Simulation summary

compound & symmetry & case & theory & remark & result & experiment \\
\hline
wurtzite-kesterite silver zinc tin sulfide & - & - & r2SCAN & - & softest optical mode frequency at q = 0 (negative if unstable) 33.59 cm-1 & - \\
Sn$_{3}$Ge$_{8}$Si & No. 156 & +4.5% shear strain between [11-20] and [0001] & GFN1-xTB (tight binding) & - & E$_{strain}$ 3.384 meV/atom; σ$_{shear}$ 0.926 GPa & - \\
Hf$_{2}$N$_{2}$S & No. 164 & +2.25% uniaxial strain along [0001], other dimensions held & PBE0 & - & calculated electronic band gap 2.43 eV & - \\
Au$_{2}$AgZn & No. 123 & - & WC & - & average DOS within approximately ±0.2 eV of the Fermi level 0.272 states/eV per atom; mean Fermi velocity ⟨v$_{F}$⟩ 11.83 10⁵ m/s; elastic stiffness c11 178.8 GPa; elastic stiffness c12 123.6 GPa; elastic stiffness c13 143.3 GPa; elastic stiffness c33 152.7 GPa & - \\
strontium carbonate & No. 160 & - & HSE06 & - & cell volume per atom 13.1 A^3/atom & SrCO3 (Pnma): volume = 12.76 Å³/atom (diffraction) \\
molybdenum diarsenide & No. 12 & +2.25% shear strain between [001] and [010] & PBEsol & without LO-TO splitting & highest Γ-point phonon frequency 308 cm-1 & - \\
MgPd2Ag & P4/mmm & - & LDA & - & calculated electronic band gap 0.00 eV & - \\
TiZn$_{5}$ & No. 65 & - & HSE06 & - & calculated electronic band gap 0.00 eV & - \\
CdAt$_{3}$ & No. 5 & - & PBEsol & - & enthalpy of formation -0.50 eV per atom & - \\
barium thioaluminate & No. 97 & - & LDA & doubtful & harmonic average of the effective mass of holes over crystal directions 0.762 m₀ & - \\
SrCu$_{4}$Ag & No. 216 & on the lattice of SrPd4Ag & WC & - & average DOS within approximately ±0.2 eV of the Fermi level 0.509 states/eV per atom & - \\
wurtzite gallium(III) phosphide & - & -0.8% uniaxial strain along [11-20] & r2SCAN & - & calculated smallest direct gap 1.757 eV & GaP (P63mc): band gap = 2.19 eV (nanostructure, film, 10 K, photoluminescence excitation) \\
Mg$_{2}$CdZnTe$_{4}$ & No. 160 & - & PET-OMAD-S (machine-learned potential) & - & cell volume per atom 25.3 A^3/atom & - \\
Ti$_{2}$GeN & No. 194 & - & AM05 & - & enthalpy of formation -1.32 eV per atom & - \\
SnGe$_{3}$ & No. 156 & -3% uniaxial strain along [11-20], other dimensions held & r2SCAN & - & average DOS within approximately ±0.2 eV of the Fermi level 0.057 states/eV per atom; E$_{strain}$ 9.605 meV/atom; σ (uniaxial, tension positive) -3.832 GPa & - \\
SrLaAg2Si2 & P-3m1 & on the lattice of SrLaAg2Ge2 & HSE06 & without LO-TO splitting & highest Γ-point phonon frequency 234 cm-1 & - \\
Cu$_{2}$Al$_{2}$SeS$_{3}$ & No. 5 & - & MACE-MPA-0 (machine-learned potential) & - & cell volume per atom 19.6 A^3/atom & - \\
VSn$_{2}$I$_{6}$ & No. 12 & - & N12 & - & harmonic average of the effective mass of holes over crystal directions 1.147 m₀; largest local spin magnetic moment μ$_{spin}$ 2.587 μ_B & - \\
Ta$_{2}$WSi$_{2}$ & No. 127 & - & LDA & - & calculated electronic band gap 0.00 eV & - \\
Na$_{2}$N$_{2}$C$_{2}$SO & No. 6 & - & DD-r2SCANH & - & calculated electronic band gap 6.98 eV & - \\
indium monotelluride & No. 160 & -1.5% biaxial strain in the (0001) plane & PET-MAD-S 1.6+D3(BJ) (machine-learned potential) & - & cell volume per atom 34.5 A^3/atom & unstrained InTe (Fm-3m): volume = 29.22 Å³/atom (diffraction) \\
SnSiGe$_{2}$ & No. 160 & at 1 GPa & HSE06 & doubtful & calculated electronic band gap 0.31 eV & - \\
BiAsSe$_{3}$ & No. 160 & at 3 GPa & rVV10 & - & cell volume per atom 25.4 A^3/atom & - \\
Ti$_{3}$CuAl$_{2}$ & No. 123 & - & optPBE-vdW & without LO-TO splitting & highest Γ-point phonon frequency 309 cm-1 & - \\
Ni$_{3}$In$_{2}$Ag & No. 191 & - & PBEsol & - & average DOS within approximately ±0.2 eV of the Fermi level 0.790 states/eV per atom; G$_{H}$ 41.29 GPa; Young's modulus (Voigt–Reuss–Hill average) 111.0 GPa; elastic stiffness c11 172.5 GPa; elastic stiffness c12 111.9 GPa; elastic stiffness c13 70.28 GPa & - \\
Y$_{3}$RuZn$_{2}$ & No. 123 & - & rev-vdW-DF2 & without LO-TO splitting & highest Γ-point phonon frequency 195 cm-1 & - \\
polonium dioxide & No. 225 & +1% biaxial strain in the (001) plane & HSE06 & - & calculated smallest direct gap 4.025 eV; E$_{strain}$ 3.453 meV/atom; average in-plane normal stress (+ tensile, − compressive) 4.104 GPa & - \\
LaCo2B2 & I4/mmm & at 12 GPa & HSE06 & - & cell volume per atom 12.1 A^3/atom & - \\
Gd$_{3}$ScO & No. 221 & at 3 GPa & HISS & not the ground state & magnetic moment per atom 4.96 μB per atom & - \\
Sc$_{2}$TiZn & No. 123 & - & r2SCAN & - & cell volume per atom 19.6 A^3/atom & - \\
HgMn$_{3}$STe$_{3}$ & No. 38 & on the lattice of HgZn3STe3 & r2SCAN & - & mean NN distance 2.531 Å; avg. NN distance at the Mn site (4 neighbors) 2.615 Å & - \\
Ga$_{5}$N$_{2}$As$_{3}$ & No. 44 & - & PBEsol & without LO-TO splitting & highest Γ-point phonon frequency 606 cm-1 & - \\